First-principles data

Q: What does rev-vdW-DF2 give for Al2S2Te (#12)?
A: The bulk modulus is 30 GPa.

Task: estimate the HSE06 result for the (110) surface of Zr5In3 (Fmmm) (7.6 Å film).
Answer: mean density of states in a window of roughly ±0.2 eV centred on EF 0.897 states/eV per atom

Task: estimate the HSE06 result for the (11-20) surface of MgZn4S4Te (R3m) (3.9 Å film).
Answer: nearest-neighbor distance averaged over all atoms 2.302 angstrom, film thickness (nucleus to nucleus) 2.987 angstrom and minimum interatomic distance 2.254 angstrom

Task: estimate the PBEsol result for ThNa2F6 (#162) (remark: doubtful).
Answer: mh* (harmonic average over directions) 7.955 m_0

Task: estimate the SOGGA result for a neutral Sn vacancy (12-fold site) in Sn3In8Sr3 (#12) (cell size N_atoms = 28).
Answer: mean density of states in a window of roughly ±0.4 eV centred on EF 0.412 states/eV per atom

Task: estimate the r2SCAN result for Sc incorporated on the Ti sublattice in Co3Ti2Y (#123) (sublattice concentration 1/8).
Answer: unit-cell edge length a 3.097 angstrom, unit-cell parameter c 9.570 angstrom, average distance from the dopant site to its 8 nearest neighbors 2.671 angstrom and change in average atomic volume 5.351 %

Task: estimate the r2SCAN+SOC result for Si incorporated on the Ge sublattice (next to 3 Ir) in RhIrMg4Ge2 (#187) (sublattice concentration 1/8) (remark: doubtful: it includes the strain energy of another functional's geometry).
Answer: substitution energy E_sub -0.5 eV

Q: What does HSE06 give for Tl3InSc4O8 (Pm)?
A: The average distance between Tl and its 3 nearest neighbours is 2.648 angstrom and the average distance between In and its 3 nearest neighbours is 2.402 angstrom.

Task: estimate the optB88-vdW result for a neutral Se vacancy (site 3 of 4) in TiZr2TaSe8 (C2/m) (24-atom cell, from the pure elements) (remark: doubtful: it includes the strain energy of another functional's geometry).
Answer: defect formation energy 2.9 eV

Q: What does r2SCAN+SOC give for Bi incorporated on the Sn sublattice (site 2 of 5) in Sn5Ge8Si (#8) (sublattice concentration 1/15) (remark: doubtful: it includes the strain energy of another functional's geometry)?
A: The substitution energy E_sub is 1.1 eV.

Task: estimate the HSE06 result for the (001) facet of NiSiO3 (#15) (4.9-Å-thick slab) (remark: doubtful: the cells may differ in a second way, such as a distortion that only some of them made, so their differences needn't come from the stated change).
Answer: E_surf 1.2 J m-2

Q: What does HSE06 give for the (010) facet of PtIrGe2 (#11) (7.4-Å-thick slab)?
A: The mean density of states in a window of roughly ±0.2 eV centred on EF is 0.365 states/eV per atom.

Q: What does r2SCAN+D3(BJ) give for VHf2S4Te2 (#12)?
A: The spin polarization near the Fermi level is 61.67 % and the maximum atom-resolved spin moment is 1.571 μB.

Q: What does PET-MAD-S 1.6 (machine-learned potential) give for Pt3Te2Se (#155)?
A: The highest zone-center phonon frequency of the computed cell is 167.4 cm⁻¹.

Q: What does vdW-DF-cx give for a (111) slab of Co6Hf2B (slab thickness of about 9 Å, surface indexed in the ordered cell)?
A: The net magnetization is 0.4 μ_B/atom.

Task: estimate the MACE-MPA-0+D3(BJ) (machine-learned potential) result for Mg3Zn3Se5O (R32) (remark: doubtful: the cell and its end members may not have kept one structure).
Answer: ΔE_mix vs. P-6m2 MgZnO2 and P-6m2 MgZnSe2 117.6 meV per atom

Q: What does r2SCAN give for Ta2Y5O12 (#12)?
A: The density is 6.496 g/cm^3, the nearest-neighbor distance averaged over all atoms is 2.129 angstrom, the unit-cell edge length a is 12.38 angstrom, the b lattice parameter is 5.861 angstrom, the unit-cell parameter c is 7.374 angstrom and the β angle of the conventional unit cell is 107.4 °.

Q: What does r2SCAN give for CaPd4Sn2 (I4/mcm)?
A: The unit-cell edge length a is 7.955 angstrom, the unit-cell parameter c is 8.661 angstrom, the density is 8.523 g/cm^3, the nearest-neighbor distance averaged over all atoms is 2.732 angstrom and the minimum interatomic distance is 2.665 angstrom.

Q: What does r2SCAN+SOC give for the (101) facet of ZnIr5W4 (#123) (11.0-Å-thick slab)?
A: The mean density of states in a window of roughly ±0.2 eV centred on EF is 0.724 states/eV per atom.

Q: What does r2SCAN+SOC give for the (100) surface of SrTe2 (I4/mcm) (6.9 Å film) (remark: doubtful: it includes the strain energy of another functional's geometry)?
A: The E_surf is 0.4 J m-2.

Task: estimate the PBEsol result for the (101) facet of scheelite-type VYO4 (4.6-Å-thick slab).
Answer: calculated minimum vertical band gap 3.574 eV
As measured, bulk VYO4 (zircon, I41/amd) has a band gap of 3.8 eV (single crystal, optical absorption and reflectance).

Task: estimate the WC result for Sn3Ag2Au3 (#193).
Answer: mean density of states in a window of roughly ±0.4 eV centred on EF 0.325 states/eV per atom

Task: estimate the SCAN0 result for ZrSr2S2Te2 (#139).
Answer: calculated VBM–CBM gap 1.5 eV

Q: What does r2SCAN give for the (100) surface of AgCu4Al2 (I4/mmm) (7.5 Å film)?
A: The mean density of states in a window of roughly ±0.2 eV centred on EF is 0.285 states/eV per atom.

Task: estimate the r2SCAN result for Al incorporated on the Sn sublattice in SnGa5Ba5 (#187) (sublattice concentration 1/4).
Answer: unit-cell edge length a 6.009 angstrom, unit-cell parameter c 10.97 angstrom, average distance from the dopant site to its 5 nearest neighbors 3.518 angstrom and change in average atomic volume 0.093 %

Q: What does HSE06 give for Hf incorporated on the Sc sublattice in Rh5TiSc2B2 (#127) (sublattice concentration 1/8)?
A: The substitution energy E_sub is 0.4 eV.

Q: What does LAK give for the (110) facet of Al2GaAs3 (#36) (12.0-Å-thick slab)?
A: The ionization potential (IP) is 5.6 eV.

Task: estimate the WC result for ZnCdO4 (P21/c).
Answer: mh* (harmonic average over directions) 1.177 m_0, G_VRH 48.94 GPa, VRH Young's modulus 131.2 GPa, highest zone-center phonon frequency of the computed cell 842.3 cm⁻¹, ΔE_mix vs. Pa-3 ZnO2 and Pa-3 CdO2 27.97 meV per atom and Poisson's ratio (Voigt–Reuss–Hill average) 0.340

Task: estimate the r2SCAN result for Mg3SiO (#74).
Answer: volume 15 Å3/atom

Q: What does HSE06 give for the (100) surface of Ti4MoIr3 (I4/mmm) (10.9 Å film)?
A: The work function is 4.7 eV.

Q: What does TASK give for the (100) facet of KH2N (#18) (9.2-Å-thick slab)?
A: The ionization potential (IP) is 3.2 eV.

Task: estimate the PBEsol result for the (100) facet of ordered Hf0.7Zr0.3 (#71) (9.6-Å-thick slab).
Answer: work function 4.2 eV